First-principles data

We ran PBEsol+DMFT on Mo3Au2 [I4/mmm] and found that its maximum dynamically screened moment of a d shell in the paramagnetic state is 0.128 Bohr magnetons, its instantaneous d-shell moment (maximum over sites) is 1.785 Bohr magnetons and its quasiparticle mass enhancement is 1.117.
When CuCdAlS3 [Cm] (+1% (001) biaxial strain) is calculated with MACE-MPA-0 (machine-learned potential) (remark: without LO-TO splitting), the highest phonon wavenumber at q = 0 (without LO–TO splitting) is 430 cm-1.
We ran N12 on LaAgBi2 [P4/nmm] (remark: doubtful: it relaxed to a cell whose proportions differ from the given one's by over 8%; without LO-TO splitting) and found that its highest phonon wavenumber at q = 0 (without LO–TO splitting) is 134 cm-1.
When wurtzite InAs [P63mc] (+2% uniaxial strain along [11-20]) is calculated with r²SCAN, the lowest ω_opt(Γ) (< 0 if imaginary) is 41.95 cm-1.
We ran r²SCAN on CaF2-type FeSi2 ((001) plane strained biaxially by +3.6%, remaining dimensions unchanged) and found that its density of electronic states g(E) within roughly 0.2 eV on either side of the Fermi level is 0.901 states/eV per atom, its avg. Fermi velocity v_F is 4.015 10⁵ m/s, its strain energy per atom is 37.00 meV per atom and its average in-plane stress (tensile positive) is 11.98 GPa.
We ran SevenNet-0 (machine-learned potential) on WNi2 [Immm] and found that its V/N is 12.5 Å3/atom.
When In4GaP3Sb2 [R3m] is calculated with r²SCAN, the V/N is 28.3 Å3/atom.
We ran r²SCAN on K2TaNbO6 [Imm2] (-2% (010) biaxial strain) (remark: doubtful: the cell's symmetry or starting geometry may have kept it from a lower structure) and found that its average nearest-neighbor distance ⟨d_NN⟩ is 2.138 Å.
When RbCaSbBr6 [P312] is calculated with optB86b-vdW (remark: doubtful), the hole effective mass (harmonic mean over directions) is 3.302 m₀.
When Ti3RuZn4 [P4/mmm] is calculated with OFR2 (remark: doubtful: it includes the strain energy of another functional's geometry), the formation energy per atom is -0.26 eV atom⁻¹.
We ran PBEsol on In2AlP2As [P3m1] (+1% biaxial strain in the (0001) plane) and found that its V/N is 24.9 Å3/atom.
We ran r²SCAN on Sr4CoAu [P4/mmm] (remark: doubtful) and found that its spin polarisation near the Fermi level is -15.37 % and its highest Γ-point phonon frequency of the simulation cell is 125.2 cm-1.
We ran MN15 on KSeO2F [P21/m] (uniaxial [100] strain of -0.8%) and found that its computed band gap is 7.18 eV.
We ran r²SCAN on Ga2AlBP4 [Amm2] (uniaxial [010] strain of -3%) and found that its lowest ω_opt(Γ) (< 0 if imaginary) is 86.01 cm-1.
We ran PBEsol on Sc2IrCu [Fm-3m] (+1.6% (110) biaxial strain) and found that its lowest ω_opt(Γ) (< 0 if imaginary) is 91.17 cm-1.
We ran PBEsol on ordered InAs0.5Sb0.5 [P4/nmm] and found that its lowest ω_opt(Γ) (< 0 if imaginary) is 30.65 cm-1.
We ran r²SCAN on Y2LuCd3 [P-3m1] and found that its formation energy per atom is -0.40 eV atom⁻¹.
When YMnFeGe2 [I-4m2] is calculated with PBEsol, the V/N is 15.8 Å3/atom.
When ZrTiRh [P4/nmm] is calculated with SCAN, the density of electronic states g(E) within roughly 0.2 eV on either side of the Fermi level is 0.641 states/eV per atom.
We ran LDA on Sr2Ge4Te5S [C2/m] and found that its formation energy per atom is -0.62 eV atom⁻¹.
When LiNbOsSn [F-43m] is calculated with r²SCAN, the computed band gap is 0.53 eV.
When Sr2Co3O5 [Immm] is calculated with PBEsol (remark: doubtful), the lattice parameter c is 17.85 Å.
We ran PBEsol on MgZn5S3Se3 [P3m1] (+1.2% (0001) biaxial strain) (remark: without LO-TO splitting) and found that its highest phonon wavenumber at q = 0 (without LO–TO splitting) is 352 cm-1.
When GaAl3N2As2 [P3m1] is calculated with HSE06, the computed band gap is 0.00 eV.
When Sc2AlN3 [I4/mmm] is calculated with PBEsol, the lowest ω_opt(Γ) (< 0 if imaginary) is 139.5 cm-1.
When Rb2NbSeI2Br3 [Fmm2] is calculated with mBEEF, the V/N is 38.3 Å3/atom.
We ran MACE-MPA-0 (machine-learned potential) on fluorite-type PtSn2 [Fm-3m] (remark: without LO-TO splitting) and found that its highest phonon wavenumber at q = 0 (without LO–TO splitting) is 124 cm-1.
In the lab, Ta3Sb (Pm-3n) shows a volume of 18.24 Å³/atom (diffraction). We ran AM05 on Ta3Sb [Pm-3n] and found that its V/N is 17.9 Å3/atom.
We ran mTASK on GaAl6As7 [I-4m2] (remark: doubtful) and found that its average electron effective mass is 0.32 m₀.
We ran LDA on PrIrPt [Imma] (uniaxial [100] strain of -1%) and found that its net magnetization is 0.66 μB per atom.
We ran HSE06 on LaCoH6 [R-3m] and found that its computed smallest valence-to-conduction band gap at the same k-point is 3.436 eV.
When AgCuCdSnSeS3 [P1] is calculated with PET-OMat-S (machine-learned potential), the formation energy per atom is -0.37 eV atom⁻¹.